Benchmark for Na2S·5H2O (Cmcm)

Formation energy: calculated: r2SCAN+rVV10 -1.134 eV/atom; DFT-r2SCAN -1.109 eV/atom | expt.: -452.7 kcal/mol for Na2S(H2O)5, or -1.091 eV/atom (formation enthalpy, 298 K); -453.8 kcal/mol for Na2S(H2O)5, or -1.093 eV/atom (formation enthalpy)
Volume: calculated: DFT-r2SCAN 9.56 Å³/atom; r2SCAN+rVV10 9.37 Å³/atom | expt.: 9.79 Å³/atom (diffraction)
Density: calculated: r2SCAN+rVV10 1.66 g/cm³; DFT-r2SCAN 1.62 g/cm³ | expt.: 1.58 g/cm³ (orthorhombic, 298 K)